DFT results

## TlPbI$_3$ (Cmcm, orthorhombic)
PBE results
computed band gap: 2.16 eV
experiment: band gap = 2.23 eV (powder, 295 K, diffuse reflectance)

## Cd2SeTe (R3m), (11-20) surface, 4.5 Å film
PBEsol results
computed band gap: 1.93 eV

## SrCaBr4 (R-3m)
HSE06@PBE results
computed band gap: 5.07 eV

## ordered Ge$_{0.5}$Si$_{0.5}$O$_2$ (P2$_1$/c, monoclinic), (001) face, film thickness 9.4 Å
HSE06 results
computed band gap: 4.37 eV